First-principles data

FeRu7 (#225) was studied in BEEF-vdW, where its density of states within about 0.2 eV of the Fermi level equals 1.068 states/eV per atom, its spin polarisation near the Fermi level equals -17.33 % and its largest spin moment on one atom equals 1.830 μB.
Within MACE-MPA-0 (machine-learned potential), Cs2MnBr4 (I4/mmm) (remark: not the ground state; without LO-TO splitting) is found to have a highest zone-center phonon frequency of 144 cm⁻¹.
In4Al3P6Sb (#160) was studied in HSE06, where its formation energy equals -0.40 eV per atom.
Within r2SCAN, Zn3N2 (#69) is found to have a longest distance from Zn to its first shell of neighbours of 2.206 Å.
HNiSe2 (#31) was studied in r2SCAN+rVV10, where its formation energy equals -0.21 eV per atom.
MnRh3Al2 (P4/mmm) was studied in MACE-MPA-0 (machine-learned potential) (remark: not the ground state), where its shear modulus (Hill average) equals 96.60 GPa, its Young's modulus (Hill average) equals 248.6 GPa, its elastic constant C11 equals 301.8 GPa, its elastic constant C12 equals 123.6 GPa, its elastic constant C13 equals 152.9 GPa and its elastic constant C33 equals 283.5 GPa.
Ti2RuNi2Si5 (P4/mmm) was studied in PBEsol, where its density of states within about 0.4 eV of the Fermi level equals 0.495 states/eV per atom.
Sc2Se2Te (Immm) (-1% biaxial strain in the (001) plane) was studied in HSE06, where its lattice constant a equals 3.930 Å, its lattice constant b equals 5.312 Å, its lattice constant c equals 12.76 Å, its density equals 4.679 g/cm³, its mean distance to the nearest neighbour equals 2.717 Å and its shortest distance from Te to its first shell of neighbours equals 2.897 Å.
Within LAK, Th4N2As2SO (C222) is found to have a hole mass (harmonic mean over directions) of 0.348 m_e.
Sn2GeSe3 (#12) (C2/m-ordered) was studied in r2SCAN, where its density equals 5.920 g/cm³, its mean distance to the nearest neighbour equals 2.860 Å, its lattice constant a equals 7.234 Å, its lattice constant b equals 12.45 Å, its lattice constant c equals 7.219 Å and its β of the conventional cell equals 109.2 °.
Within HSEsol+SOC, NbPdSi (#62) ((010) plane strained biaxially by -2.4%) is found to have a theoretical band gap of 0.00 eV.
CIN (P4/nmm) was studied in PET-MAD-S 1.6+D3(BJ) (machine-learned potential), where its formation energy equals 0.43 eV per atom. In experiments on CIN (R3m), the formation enthalpy is 39.71 kcal/mol (298 K).
Within r2SCAN0+SOC, beta-SnS (#63) is found to have a theoretical band gap of 1.22 eV. Experimentally, SnS (orthorhombic (GeS-type, Pnma)) has a band gap of 1.16 eV (single crystal, 20 K, x-polarised optical absorption).
Sr4Ni3PtIn4 (#6) was studied in r2SCAN, where its volume equals 23.6 Å³ per atom.
Nb5WCo4 (P4/mmm) (+1.5% uniaxial strain along [001]) was studied in PBEsol, where its volume equals 14.4 Å³ per atom.
CoPSe (#14) ((100) plane strained biaxially by +2.4%) was studied in HSE06, where its volume equals 15.3 Å³ per atom.
Within MACE-MPA-0 (machine-learned potential), LuMnRuGe2 (#119) is found to have a volume of 16.9 Å³ per atom.
Within WC, BaHgAsF (#129) is found to have a volume of 21.8 Å³ per atom.
H2MnO2 (C2/m) was studied in LDA+U, where its net magnetic moment equals 0.00 μB per atom.
Sn3Pb3STe5 (#8) was studied in HSE06, where its shortest distance from Sn to its first shell of neighbours equals 2.630 Å and its longest distance from Sn to its first shell of neighbours equals 3.647 Å.
inverse Heusler Fe2CoSi (#216) was studied in r2SCAN, where its density of states within about 0.2 eV of the Fermi level equals 0.519 states/eV per atom, its mean Fermi velocity equals 3.848 10⁵ m/s, its spin polarisation near the Fermi level equals -7.36 %, its shear modulus (Hill average) equals 111.9 GPa, its Young's modulus (Hill average) equals 286.4 GPa and its elastic constant C11 equals 301.1 GPa.
Within HSE06+D3, C8H8N4O2 (#14) (under an applied pressure of 2 GPa) is found to have a theoretical smallest direct gap of 5.626 eV.
C8H21NO4Te (#2) was studied in SevenNet-l3i5+D3(BJ) (machine-learned potential), where its volume equals 8.4 Å³ per atom.
Ca2ZrBiO6 (#14) was studied in PBEsol, where its density of states within about 0.4 eV of the Fermi level equals 0.212 states/eV per atom.
Within r2SCAN, an atomically thin sheet of InTe (using the InSe cell parameters) is found to have an electron affinity of 3.62 eV.
Within r2SCAN, eta2-AlCu (#12) is found to have a shortest distance from Cu to its first shell of neighbours of 2.383 Å and a longest distance from Cu to its first shell of neighbours of 2.756 Å.
Within sX-LDA, Na2GeN2 (#12) (remark: doubtful) is found to have a hole mass (harmonic mean over directions) of 1.689 m_e.
AgAsF4 (#31) was studied in PBEsol, where its formation energy equals -1.59 eV per atom.
Within M11, RaSrO4 (#12) (under an applied pressure of 12 GPa) is found to have a theoretical band gap of 9.58 eV.
Within N12, NbZr2SiC4 (#156) is found to have a formation energy of 0.08 eV per atom.
Ag6AsPS8 (Pm) was studied in PBEsol, where its hole mass (harmonic mean over directions) equals 0.831 m_e.
ScGe3O6H3 (#160) was studied in WC, where its mean electron effective mass equals 0.86 electron masses.